Formula; Space group; Case; Functional; Remark; Result; experiment
amorphous oxide of Ga and Zn in the atomic ratio 1:5; -; "O atom (bonded to 1 Ga and 3 Zn; 3.60 Å from the defect) at interstitial H (charge -1; as a hydroxyl; nearest metals Zn at 2.5 Å, Zn at 2.5 Å, Zn at 2.6 Å, Zn at 2.6 Å and Zn at 3.1 Å)"; r²SCAN; "not checked against measurements; a learned potential made the glass; metals trap two of the electrons, and in HSE06 such forms are almost never as stable as charge +1; includes a lasting rearrangement of the glass; without the cell's charged background, about 0.2 eV higher per unit of positive charge; with the core hole its sign may differ"; "O 1s binding energy shift in the initial-state approximation, relative to the O mean in the pristine film 0.66 eV; initial-state O 1s core-level binding energy shift relative to the same atom in the defect-free structure 0.26 eV"; -
wurtzite AlN; P63mc, no. 186; Sc incorporated on the Al sublattice (Sc_Al), charge 0, atom: N with 3 Al at 1.86 to 1.88 Å and 1 Sc at 2.04 Å, 2.0 Å from the defect; r²SCAN; -; "ground-state partial charge on nitrogen from Bader analysis -2.25 e; Δq_Bader(N) relative to the pristine bulk 0.15 e"; -
bare Cu(111); -; reaction AlHMe2 → AlHMe* + Me* (AlHMe2 = hydridodimethylaluminium), 0.88 nm² cell; rev-vdW-DF2//r2SCAN+rVV10; r2SCAN+rVV10 missed its lab check on barriers; "transition-state energy relative to the adsorbed state 0.53 eV; transition-state energy referenced to the reactants at infinite separation -0.85 eV"; -
5-ML WSe2 with AbA/BcB/AbA/BaB/AbA interlayer registry; -; stacking written from the bottom layer up, anion sites capitalized; r2SCAN+rVV10; -; "interlayer gap d between layers 1 and 2 from the bottom, measured between facing atomic planes 3.279 angstrom; interlayer gap d between layers 2 and 3 from the bottom, measured between facing atomic planes 3.273 angstrom; interlayer gap d between layers 3 and 4 from the bottom, measured between facing atomic planes 3.260 angstrom; interlayer gap d between layers 4 and 5 from the bottom, measured between facing atomic planes 3.267 angstrom"; -
a free-standing (112) film of 8 cation layers cut from tetragonal (P42/nmc) Hf0.5Zr0.5O2; -; indexed on a 3.6 × 3.6 × 5.2 Å cell, Hf and Zr in alternate planes, in-plane lattice relaxed, with areas as cut, bare; r2SCAN+rVV10; not checked against measurements; parent-crystal ΔE vs. bulk monoclinic (P21/c) 94.9 meV per cation; -
gaseous Ta(NEt)F3; -; name: (ethylimido)trifluorotantalum; ωB97M-V//ωB97X-D3(BJ); -; "Ta 5d component of the MO hosting the attached electron after geometry relaxation of the anion 55 %; Ta 6s component of the MO hosting the attached electron after geometry relaxation of the anion 28 %; F 2p component of the MO hosting the attached electron after geometry relaxation of the anion 7 %; added-electron orbital character not attributable to occupied free-atom shells (geometry-optimized anion) 5 %; √⟨r²⟩ of the excess-electron orbital at the anion's equilibrium structure 1.7 angstrom"; -
zinc blende Al0.67Sc0.33N with Gd on 4.17% of the cation sites; -; stress-free, one quasi-random Al30Sc16Gd2N48 cell; r²SCAN; not checked against measurements; unit-cell edge length a 4.577 angstrom; -
gaseous TaCl3(OMe)⁻; -; singlet, anion of: trichloro(methoxo)tantalum; PBE0-D3(BJ)//ωB97X-D3(BJ); -; E_el(S = 1) − E_el(S = 0) 0.11 eV; -
amorphous InGaZnO_x (In/Ga/Zn molar ratio 1/3/2); -; "O atom (bonded to 1 Ga and 2 Zn; 3.24 Å from the defect) at an O vacancy (charge 0; the missing O was bonded to 1 In, 1 Ga and 1 Zn; nearest metals Zn at 1.5 Å, Ga at 1.6 Å, In at 2.5 Å, Ga at 3.1 Å and Ga at 3.1 Å)"; HSE06 on r2SCAN geometries; "such values missed their lab check; a learned potential made the glass; the sign means little, as η is near 1"; electric quadrupole coupling constant C_Q of the O-17 nucleus -3.75 MHz; -
gas-phase reaction [Cd(OEt)2]2 → 2 Cd(OEt)2; -; -; a collision-limit estimate on PBE0-D3(BJ); not checked against measurements; "log10 of an upper bound on the high-pressure rate constant in s⁻¹ at 200 °C 2.5; log10 of an upper bound on the high-pressure rate constant in s⁻¹ at 300 °C 5.4; log10 of an upper bound on the high-pressure rate constant in s⁻¹ at 400 °C 7.4"; -
regular Si-O bond near the interface of SiO2 on the polar faces of Al0.25Ga0.75N; -; 1.6 Å into the amorphous SiO2 from interface 1, the metal face, (0001), of Al0.25Ga0.75N against SiO2, total charge 0, reaction: Si-O + H2 → Si-H + H-O; RPBE; "one path at one site in one model; may include a change elsewhere in the stack; not checked against measurements"; "forward activation energy 1.24 eV; activation energy for the reverse reaction, E_a,r 1.58 eV; ΔE = E_final − E_initial -0.34 eV"; -
reaction CoH2F(g) → CoHF(g) + H(g); -; -; B2GP-PLYP-D3(BJ)//ωB97X-D3(BJ); "not checked against measurements; a ground state's spin is unsure; a species has a lower, rearranged form"; energy required to break the bond at T = 0 K 0.70 eV; -
the aqueous equilibrium [Cu(H3SiO4)(H2O)5]⁺ + H3SiO4⁻ ⇌ [Cu(H3SiO4)2(H2O)4] + H2O; -; ligand, in any protonation state: silicate; r2SCAN-D4/SMD//B3LYP-D4 with no outer waters; "the same calculation in ωB97M-V/SMD missed its lab check; the method's mean absolute error on like measurements is 8.8 log units"; base-10 logarithm of the binding constant K at 25 °C 9.4; -
breaking of the germanium-germanium bond in GeH2F-GeH3 (a molecular model of germanium) by the OH⁻ ion in water; -; 1 M etchant, 3 more waters treated explicitly, associative channel; ωB97M-V/SMD//B3LYP-D4; this method missed its lab check; "E_el(reactant complex) − E_el(separated reactants) -27.0 kJ/mol; ΔE_elec of the first intermediate (adduct) vs. separated reactants -77.0 kJ/mol; electronic energy of the post-cleavage intermediate Int2 (new ligand on the central atom) relative to the separated-reactant asymptote -5.5 kJ/mol; electronic energy change from the separated reactants to transition state 3 (hydrogen transfer) 31.3 kJ/mol; E_el(product complex) − E_el(separated reactants) -73.7 kJ/mol"; -
Si(110), with one H on each top Si atom; -; band of the antisymmetric Hf-Cl stretch of Cl bonded to Hf (2 modes per cell) at the reacting site after the step Si-H* + HfCl4 → Si-HfCl3* + HCl, 1.3 nm² cell; rev-vdW-DF2; the product may have lower forms; d_avg of the bonds involved in the stretching mode 2.309 angstrom; -
yttrium-doped wurtzite GaN (16.7% of cation sites); -; (0001) monodomain film, in-plane biaxial strain +3%, a single quasi-random Ga40Y8N48 configuration; GGA-PBEsol; the same calculation in r2SCAN+rVV10 missed its lab check; d33,f (clamped film, out-of-plane) 8.33 pm/V; -
ferroelectric LiNbO3; -; S incorporated on the O sublattice (S_O), atoms exchanged with reservoirs of the pure elements; HSE; not checked against measurements; "defect formation enthalpy with the Fermi energy at midgap 3.85 eV; ground-state defect charge for E_F − E_V = E_g/2 2 e; formation energy E_f of the defect with charge +2 for a Fermi level at the top of the valence band -1.38 eV; formation energy E_f of the defect with charge 0 for a Fermi level at the top of the valence band 4.21 eV"; -
monoclinic HfO2(-111) hydroxylated to 2.3 bridged and 2.3 terminal OH groups/nm²; -; "surface O atom (bonded to H and 2 Hf; 0.3 Å below the adsorbate-free surface's top heavy atom) beside intact adsorbed SF6, surface concentration Γ = 0.76 nm⁻²"; HSE06 ΔSCF on r2SCAN+rVV10 geometries; its lab check passed, but had no case like this; "O 1s core-level binding energy (CLBE, from the surface's pre-adsorption vacuum level, aligned to one measured peak) 536.30 eV; E_B(O 1s) − E_B(substrate O 1s) 1.11 eV"; -
free pair of neutral scandium and yttrium atoms; -; lowest potential curve found, separated-atom asymptote set to zero; scalar-relativistic Hartree-Fock; not checked against measurements; "interaction potential at an internuclear distance of 1.2 Å 61.86 eV; interaction potential at an internuclear distance of 1.3 Å 42.68 eV; interaction potential at an internuclear distance of 1.4 Å 29.78 eV; interaction potential at an internuclear distance of 1.5 Å 20.81 eV; interaction potential at an internuclear distance of 1.6 Å 14.56 eV; interaction potential at an internuclear distance of 1.8 Å 7.485 eV"; -
gaseous RhCp(CO); -; name: carbonyl(cyclopentadienyl)rhodium; ωB97M-V//ωB97X-D3(BJ); a ground state's spin is unsure; E_el(S = 1) − E_el(S = 0) 0.09 eV; -
second transition state in the aqueous cleavage of the Si-O bond of Si(OH)-O at a bridgehead of the cage Si(OSiH2O)3SiH (a cluster model of SiO2) by HF; -; "3 further explicit waters, etchant at 1 mol/L, associative path; at this point: Si-O breaks and H transfer"; B3LYP-D4/C-PCM; -; "d(Si–O) for the bond to the leaving group 1.894 angstrom; magnitude of the unstable-mode frequency 554 cm⁻¹"; -
9R Li; R-3m; -; r²SCAN; -; "lattice parameter along the a axis 3.098 angstrom; c-axis lattice parameter 22.7677 angstrom"; a = 3.101, c = 22.765 Å (20 K, diffraction)
InGaZnO4; P2/m, no. 10; Sn–vacancy complex (Sn_In–V_In), Ga and Zn ordered in rows, charge -1, spin 1/2, on the In site with 6 O at a mean 2.19 Å and the In site with 6 O at a mean 2.19 Å, about C1 symmetry, nucleus: In with 6 O at 2.09 to 2.26 Å, 2.23 Å from the atom with the most spin; HSE; the isotropic part lacks core polarization; "principal ¹¹⁵In hyperfine coupling constant of smallest magnitude -75.9 MHz; principal ¹¹⁵In hyperfine coupling constant of intermediate magnitude -77.0 MHz; principal ¹¹⁵In hyperfine coupling constant of largest magnitude -82.9 MHz"; -
gas-phase dissociative ionization e⁻ + RhCp(thf) → RhCp⁺ + THF + 2 e⁻; -; thf: tetrahydrofuran; ωB97M-V//ωB97X-D3(BJ); not checked against measurements; 0 K thermochemical threshold energy 7.32 eV; -
(0001) surface of wurtzite CoO bearing 5.7 bridging OH groups per square nanometre, representing cobalt native oxide; -; "reaction Ru(EtCp)2 → C14H17Ru* + H* (by C-H scission, and then H2O leaves to the gas; Ru(EtCp)2 = bis(ethylcyclopentadienyl)ruthenium) at a full inhibitor layer of acetylacetone (enol) (bound by Hacac + OH* → C5H7O2* + H2O; 2.8 per nm²), less one molecule per cell,, 1.40 nm² of surface per supercell"; HSE06-D3(BJ)//r2SCAN+rVV10; "not checked against measurements; an unconfirmed saddle"; "transition-state energy referenced to the reactants at infinite separation 0.44 eV; transition-state energy relative to the adsorbed state 1.32 eV; ΔE_TS = E_TS(with inhibitor) − E_TS(without inhibitor), best site on each surface 0.30 eV"; -
gaseous Ir(EtCp)(CO)2; -; N2 bath gas at 100 Pa, reactant at 10 Pa; unimolecular rate theory on ωB97M-V//PBE0-D3(BJ); "this method missed its lab check on main-group rates; the fastest channel needs a change of spin, so may be far slower; a ground state's spin is unsure"; "log10 of the upper limit to the total single-step unimolecular decomposition rate in s⁻¹ at 100 °C -19.0; log10 of the upper limit to the total single-step unimolecular decomposition rate in s⁻¹ at 200 °C -11.0; log10 of the upper limit to the total single-step unimolecular decomposition rate in s⁻¹ at 300 °C -5.8; log10 of the upper limit to the total single-step unimolecular decomposition rate in s⁻¹ at 400 °C -2.2; temperature at which the maximum estimate of the total one-step unimolecular dissociation rate reaches 0.01 s⁻¹ 405 °C"; -
diamond (C); -; substitutional O dopant (O_C); r²SCAN; this charge state isn't settled; Bader charge of the O atom in charge state 0 -1.06 e; -
O-O dimer formed by self-trapped holes (peroxide, defect charge +2) in an amorphous oxide with cation ratio In:Ga:Zn = 5:1:6; -; averaged over sites at the valence band maximum; HSE06 (relaxed in HSE06); "a learned potential made the glass; not checked against measurements, and a related check on crystals missed"; effective electron correlation energy (U) -0.88 eV; -
formation of [Co(C6H4NO2)(H2O)4]⁺ from [Co(H2O)6]²⁺ and C6H4NO2⁻ with release of 2 H2O in aqueous solution; -; ligand, in any protonation state: picolinate; ωB97M-V/SMD//B3LYP-D4 with no outer waters; "this method missed its lab check; the method's mean absolute error on like measurements is 8.1 log units"; "base-10 logarithm of the binding constant K at 25 °C 12.8; standard Gibbs free energy change for the reaction at 25 °C -73.3 kJ/mol"; -
bare W(110); -; "F atom (bonded to Si, and to W of the surface; F-Si 1.84 Å, F-surface W 2.12 Å; one of 2 alike) of intact adsorbed SiF4, coverage 0.88 per nm²"; PBEsol ΔSCF on r2SCAN+rVV10 geometries; "not checked against measurements; partly dissociated, with a bond stretched by over 18%; at best metastable, as a reacted form is lower"; chemical shift of the fluorine 1s binding energy relative to fluorine bonded to silicon in SiF4 vapour, corrected by adding the work function of the adsorbate-free surface -4.77 eV; -
CaSb2; P21/m; r2SCAN structure, axes b < a < c; r2SCAN + Boltzmann transport with a constant mean free path; "not checked against measurements; without dispersion, so weakly bound layers or chains may lie too far apart"; "orbital MR (B ⊥ I, Bλ = 100 T nm, three-axis average) 3.5 %; orbital MR (B ⊥ I, Bλ = 1000 T nm, three-axis average) 94 %; three-axis-averaged longitudinal orbital magnetoresistance at Bλ = 100 T·nm 1.3 %; three-axis-averaged longitudinal orbital magnetoresistance at Bλ = 1000 T·nm 23 %"; -
extra Zn atom in organosilicate glass (SiCOH), CH2 bridge fraction 25%; -; E_F = E_CBM − E_g/2; r2SCAN+rVV10 on r2SCAN geometries; "not checked against measurements; the glass is a bond-switching model; no lower charge was tried"; equilibrium charge state 0.00 e; -